First-principles data

Al1 Nb6 W1 (Cmmm, #65)
functional: r2SCAN+SOC
density of states within about 0.2 eV of the Fermi level: 0.762 states/eV per atom

In2S3 (Pbcn)
functional: SCAN+rVV10
volume: 21.3 Å³/atom
measured: In2S3 (R-3c): volume = 21.83 Å³/atom (diffraction)

Ag1 Al1 Zr2 (P4/mmm, #123), +0.5% uniaxial strain along [110]
functional: LDA
mean Fermi velocity: 3.493 10⁵ m/s

Al9 Nb1 Ta2 (Fmmm, #69)
functional: MACE-MPA-0 (machine-learned potential)
bulk modulus: 161 GPa

As3 Ga6 P1 Sb2 (P-4m2, #115)
functional: r2SCAN
formation energy: -0.35 eV/atom

Hf1 Pt2 Se8 Sn1 (P2/m, #10), +2.4% uniaxial strain along [100]
functional: MACE-MPA-0+D3(BJ) (machine-learned potential)
volume: 23.0 Å³/atom

MgCu5 (P-62m)
functional: EAM (force field)
remark: without LO-TO splitting
highest zone-center phonon: 326 cm-1

Cu2 Ni1 Sn1 (P4/mmm, #123)
functional: LDA
remark: without LO-TO splitting
highest zone-center phonon: 233 cm-1

Au2 Ba1 Ca1 P2 (P-3m1, #164)
functional: PBEsol
bulk modulus: 72 GPa

B2 Ga1 In1 P4 (Amm2, #38)
functional: HISS
remark: doubtful
calculated band gap: 1.10 eV

Cd1 Li1 Na1 O2 (C2/m, #12)
functional: r2SCAN
remark: without LO-TO splitting
highest zone-center phonon: 559 cm-1

Ga2STe2 (Imm2)
functional: PBEsol
lowest optical phonon at the zone centre (negative if imaginary): 60.85 cm⁻¹
mean electronic relative permittivity: 9.455
long-wavelength refractive index (mean over directions): 3.075